First-principles data

| Formula | Symmetry | Case | Functional | Result | experiment |
|---|---|---|---|---|---|
| HfZrNbN3 | #107 | -0.8% (001) biaxial strain | DFT (PBEsol) | lattice constant a 3.138 Å; lattice constant c 13.51 Å; density 10.10 g/cm³; mean distance to the nearest neighbour 2.194 Å; shortest distance from N to its first shell of neighbours 2.149 Å; longest distance from N to its first shell of neighbours 2.353 Å | - |
| WC-type NbN | - | uniaxially strained by +1% along [0001] | DFT-LDA | lattice constant a 2.914 Å; lattice constant c 2.868 Å; density 8.418 g/cm³; mean distance to the nearest neighbour 2.211 Å; shortest distance from Nb to its first shell of neighbours 2.211 Å; longest distance from Nb to its first shell of neighbours 2.211 Å | unstrained NbN (P-6m2): a = 2.94, c = 2.79 Å (diffraction); unstrained NbN (cubic, Fm-3m): density = 8.47 g/cm³ (298 K) |
| Ge2BiSbTeSe4 | #8 | - | DFT (PBE) | lattice constant a 13.27 Å; lattice constant b 5.853 Å; lattice constant c 9.397 Å; density 5.759 g/cm³; mean distance to the nearest neighbour 2.661 Å; β of the conventional cell 133.4 ° | - |
| ScCl3 | #148 | +4.5% (0001) biaxial strain | PBE+D3(BJ) | lattice constant a 6.637 Å; density 2.261 g/cm³; mean distance to the nearest neighbour 2.515 Å; shortest distance from Sc to its first shell of neighbours 2.515 Å; longest distance from Sc to its first shell of neighbours 2.518 Å | unstrained ScCl3 (rhombohedral, R-3): density = 2.39 g/cm³ (298 K, X-ray density); unstrained ScCl3 (α-TiCl3 type, R-3): a = 6.38, c = 17.78 Å (X-ray diffraction) |
| Rh2CdSn | #225 | - | DFT (PBEsol) | lattice constant a 6.364 Å; density 11.26 g/cm³; mean distance to the nearest neighbour 2.756 Å; shortest distance from Rh to its first shell of neighbours 2.756 Å; longest distance from Rh to its first shell of neighbours 2.756 Å | - |
| HfPdSe4 | #10 | +3% (100) biaxial strain | rev-vdW-DF2 | lattice constant a 5.677 Å; lattice constant b 3.865 Å; lattice constant c 6.352 Å; density 7.159 g/cm³; mean distance to the nearest neighbour 2.602 Å; shortest distance from Pd to its first shell of neighbours 2.565 Å | - |
| BaCuB2O5 | #5 | +3% (001) biaxial strain | DFT (PBE) | lattice constant a 6.689 Å; lattice constant b 9.531 Å; lattice constant c 3.972 Å; density 3.995 g/cm³; mean distance to the nearest neighbour 1.593 Å; shortest distance from Cu to its first shell of neighbours 1.971 Å | BaCuB2O5 (C2): a = 6.485, b = 9.165, c = 3.971 Å (on the paper's own axes) |
| P4S5 | #11 | - | r²SCAN+D3(BJ) | lattice constant a 6.363 Å; lattice constant b 10.85 Å; lattice constant c 6.599 Å; density 2.305 g/cm³; mean distance to the nearest neighbour 2.107 Å; β of the conventional cell 115.9 ° | density = 2.26 g/cm³ (β, single crystal, X-ray density, X-ray diffraction) |